First-principles data

Calculations on magnesium telluride (MgTe) (F4̄3m) with PBE0@PBE yield a theoretical electronic band gap of 3.8 eV. In the lab, MgTe (F-43m) shows a band gap of 3.67 eV (2 K).
With PBE, we obtain for ordered Ge₀.₇₅Si₀.₂₅O₂ (P2) (-1% (001) biaxial strain) a theoretical electronic band gap of 2.3 eV.